Computed values

According to hybrid DFT (HSE06), Lu4Li3Na3O9 [R3m] has a static dielectric constant of 17.9. According to r2SCAN+U, brannerite-type V2ZnO6 has a density of 4.37 g/cm³ and an energy above competing phases of 5 meV/atom. Experiment gives V2ZnO6 (C2) a density of 4350 kg/m³. According to r2SCAN+D4, Al2ScC2(0001) surface [P-3m1] has a surface energy of 1.59 J/m2. According to Boltzmann equation in r2SCAN, Be2MoC2 [P63/mmc] (temperature: 300) (remark: without scattering by electrons) has a mean lattice thermal conductivity in r2SCAN at 300 K of 65.8 W/(m K), a lattice thermal conductivity in its worst direction at 300 K by the Boltzmann equation in r2SCAN of 42.47 W/(m K) and a ratio of the best direction's lattice thermal conductivity to the worst's at 300 K by the Boltzmann equation in r2SCAN of 1.82. At the r2SCAN+rVV10 level, MoSe2(11-28) surface [P-6m2] shows a surface energy of 1.03 J/m2. According to DFT (r2SCAN), AuSbS2 [P3121] has a volume of 24.1 Å³/atom. At the DFT (PBEsol) level, YTh3Si8 [P-4m2] shows a bulk modulus of 111 GPa. According to DFT (r2SCAN), GaScBa2O5 [Imma] has a formation energy of -3.03 eV/atom. According to r2SCAN+rVV10, WCs3PTe3 [Pnma] has a volume of 42.6 Å³/atom. At the DFT (PBEsol) level, V4N5 [P63/mmc] shows a formation energy of -1.14 eV/atom. According to r2SCAN+rVV10, ordered Ge0.5Si0.5As [P3m1] has a formation energy of -0.05 eV/atom. According to r2SCAN+rVV10, Ag3GeS4 [I-42m] has a shear modulus of 12 GPa and a Young's modulus of 35 GPa. At the r2SCAN+rVV10 level, CuPS(0001) surface [P61] (remark: may be polar) shows a surface energy of 0.66 J/m2. According to r2SCANh, of the electrons alone, at long wavelengths, SrZn(CN2)2 [Ccce] has a birefringence of 0.458 and a refractive index of 1.901. At the r2SCAN+U level, Cu3VO4 [I-42m] shows a computed Kane energy of the transition across the least direct gap of 0.04 eV, a computed height of the onset of absorption above the band gap of 0.54 eV, a birefringence at 589 nm of 0.106 and a refractive index at 589 nm of 3.54. According to DFT (r2SCAN), PdBr2 [Pnnm] has a bulk modulus of 13 GPa. According to DFT (r2SCAN), LuCl [P-6m2] has a formation energy of -1.36 eV/atom. According to r2SCAN+rVV10, wurtzite-derived Mg2SbN3(100) surface has a surface energy of 1.56 J/m2. According to r2SCAN+rVV10 with the gap of HSE06, with independent particles, Fe2RuTe3Se3 [Pmn21] has a film's extinction coefficient k at 365 nm of 2.47 and a film's refractive index n at 365 nm of 3.98. At the DFT (r2SCAN) level, RuCa4Ba3 [C2/m] shows a volume of 47.2 Å³/atom. At the Boltzmann equation in r2SCAN level, Al4Be4C2Se3S3 [Pmm2] (temperature: 300) shows a mean lattice thermal conductivity in r2SCAN at 300 K of 48.5 W/(m K), a lattice thermal conductivity in its worst direction at 300 K by the Boltzmann equation in r2SCAN of 20.84 W/(m K), a ratio of the best direction's lattice thermal conductivity to the worst's at 300 K by the Boltzmann equation in r2SCAN of 3.03, a mean width of the phonons, as a share of their frequency, at 300 K by the Boltzmann equation in r2SCAN of 0.29 % and a share of the lattice thermal conductivity that is tunnelling between modes at 300 K by the Boltzmann equation in r2SCAN of 0.22 %. At the DFT (PBEsol) level, Ca2Lu3N4 [R-3m] shows a magnetic moment of 0.00 μB/atom. According to r2SCAN+rVV10, Cs3AsTe4(111) surface [Pnma] has an ionization potential of 3.81 eV. At the DFT (r2SCAN) level, La4BiO4I [Cmmm] shows a formation energy of -3.10 eV/atom. At the r2SCAN+U level, orthorhombic FeYO3 shows a volume of 11.3 Å³/atom. When it is measured, the volume is 11.19 Å³/atom (diffraction). According to hybrid DFT (HSE06), CuGeSbTeSe2 [R3m] has a volume of 24.9 Å³/atom. According to DFT (r2SCAN), Ti3ZrN3 [C2/m] has a spread of the superconducting gap over the Fermi surface in r2SCAN, with any correction for spin-orbit coupling of 57 %, a London penetration depth without defects in r2SCAN, with any correction for spin-orbit coupling of 68 nm, a coherence length without defects in r2SCAN, with any correction for spin-orbit coupling of 210 nm, a product of λ and the phonons' mean square energy in r2SCAN, with any correction for spin-orbit coupling of 872 meV² and a logarithmic mean energy of the phonons that couple of 34.4 meV. At the r2SCAN+rVV10 level, PbAs2Po4 [C2/m] shows a magnetic moment of 0.00 μB/atom. According to strained cells' stresses (r2SCAN), CdSb2O4 [P42/mbc] (temperature: 900, bands: hse06, carriers: holes, doping: 19) has a longitudinal modulus, as AMSET was given it of 59 GPa. At the DFT (LDA) level, Ti2Sc6O13(100) surface [Amm2] shows a surface energy of 1.21 J/m2. According to DFT (r2SCAN), CdAg2GeO4 [I-4] has a density of 6.93 g/cm³, an energy above competing phases of 72 meV/atom, a cohesive energy of 3.77 eV/atom and a states at Fermi level of 0.02 per eV per atom. At the DFT (r2SCAN) level, the (110) surface of ReRu2Al3Ge2 [P4/mmm] shows a surface energy of 1.86 J/m2.